| compound | space group | theory | volume [Å³/atom] | observed |
|---|---|---|---|---|
| potassium aluminate (KAlO2) | Ima2, No. 46 | DFT-r2SCAN | 14.5 | KAlO2 (Pbca): volume 14.35 Å³/atom (300 K, diffraction) |
| Sr19Sn5Te24 | Pm | r²SCAN+rVV10 | 36.3 | - |
| RbLiGeF6 | F-43m, No. 216 | DFT-r2SCAN | 14.0 | - |
| Ni3MnO4 | R-3m, No. 166 | r²SCAN+U | 9.6 | - |
| CaCu5-type ThFe5 | - | DFT-r2SCAN | 15.3 | volume 15.34 Å³/atom (diffraction) |
| SrZnGeO4 | I-4, No. 82 | DFT-PBEsol | 14.2 | - |
| RbAgSe | Pnma, No. 62 | r²SCAN+rVV10 | 37.2 | - |
| Rh2ZnH2 | I4/mmm, No. 139 | DFT-r2SCAN | 9.4 | - |